| compound | symmetry | case | method | remark | result | lab value |
|---|---|---|---|---|---|---|
| ZnSiN2 | R-3m | +1.6% biaxial strain in the (0001) plane | DFT (PBE) | - | hole effective mass (harmonic mean over directions) 0.689 m_0; strain energy 7.901 meV atom⁻¹; mean in-plane stress σ_∥ (positive = tensile) 8.914 GPa | - |
| w-boron nitride | - | -0.8% (11-20) biaxial strain | DFT (PBEsol) | - | relative change in the (11-20) interplanar spacing 0.177 % | - |
| 3R-silver indium oxide | - | - | DFT (PBEsol) | - | calculated E_gap 0.27 eV | band gap = 2.1 eV (3-layer polytype, powder, diffuse reflectance) |
| C2 Si1 Ti1 | P3m1 | - | DFT (PBEsol) | doubtful | one-third of the trace of the high-frequency dielectric tensor 13.96; isotropically averaged refractive index n(λ → ∞) 3.736 | - |
| antifluorite lithium selenide | - | -2% (111) biaxial strain | DFT (PBEsol) | - | strain energy 4.143 meV atom⁻¹; mean in-plane stress σ_∥ (positive = tensile) -1.796 GPa | - |
| rock-salt PbSe | Fm-3m | - | DFT (PBE) | - | G_VRH 27.46 GPa; Hill Young's modulus E_H 68.96 GPa; c11 116.5 GPa; c12 12.35 GPa; c44 17.36 GPa | shear modulus = 25.9 GPa (clausthalite), Young's modulus = 66.9 GPa (clausthalite), C11 = 117.8 GPa (cubic, single crystal, 298 K), C12 = 19 GPa (300 K), C44 = 15.91 GPa (298 K) |
| L12 NbRh3 | - | - | DFT (PBEsol) | - | K_0 284 GPa | - |
| NbRe2 | I4/mmm | - | DFT (PBEsol) | - | heat of formation -0.01 eV per atom | - |